Simulation summary

In6WO12 (R-3)
functional: PET-OMAD-S (machine-learned potential)
atomic volume: 12 Å^3/atom
measured: volume 12.19 Å³/atom (diffraction)

ordered Cd0.75Zn0.25Se (P3m1), +1.5% uniaxial strain along [11-20]
functional: DFT-PBEsol
atomic volume: 27 Å^3/atom

Al3P2As (C222), +2.4% biaxial strain in the (001) plane
functional: GFN1-xTB (tight binding)
atomic volume: 22 Å^3/atom

ordered Sn0.125Si0.875 (P3m1)
functional: DFT-PBEsol
atomic volume: 22 Å^3/atom

Ni2Si3 (P-3m1)
functional: DFT-PBE
atomic volume: 13 Å^3/atom

hcp gold (P63/mmc), +0.5% biaxial strain in the (11-20) plane
functional: optB88-vdW
atomic volume: 19 Å^3/atom
measured: unstrained Au (P63/mmc): volume 17.77 Å³/atom (diffraction)

alpha-zirconium monosilicide (Pnma), -1.5% biaxial strain in the (010) plane
functional: PET-OMAD-S (machine-learned potential)
atomic volume: 17 Å^3/atom
measured: unstrained ZrSi (Pnma): volume 17.41 Å³/atom (diffraction)

AlB4P5 (Fmm2)
functional: PBE+D3(BJ)
atomic volume: 17 Å^3/atom

GeBi2Te4 (R-3m), at 8 GPa
functional: GFN1-xTB (tight binding)
atomic volume: 26 Å^3/atom
measured: GeBi2Te4 (R-3m) at ambient pressure: volume 29.61 Å³/atom (diffraction)

PtTe (R-3m), +2% uniaxial strain along [1-100]
functional: PBE+D3(BJ)
atomic volume: 22 Å^3/atom
measured: unstrained PtTe (R-3m): volume 22.65 Å³/atom (diffraction)

ordered In0.4Ga0.6P0.4As0.6 (Imm2), at 1 GPa
functional: PET-OMat-S (machine-learned potential)
atomic volume: 24 Å^3/atom

Y3Si6N11 (P4bm), -1.5% biaxial strain in the (110) plane
functional: PET-MAD-S 1.6 (machine-learned potential)
atomic volume: 12 Å^3/atom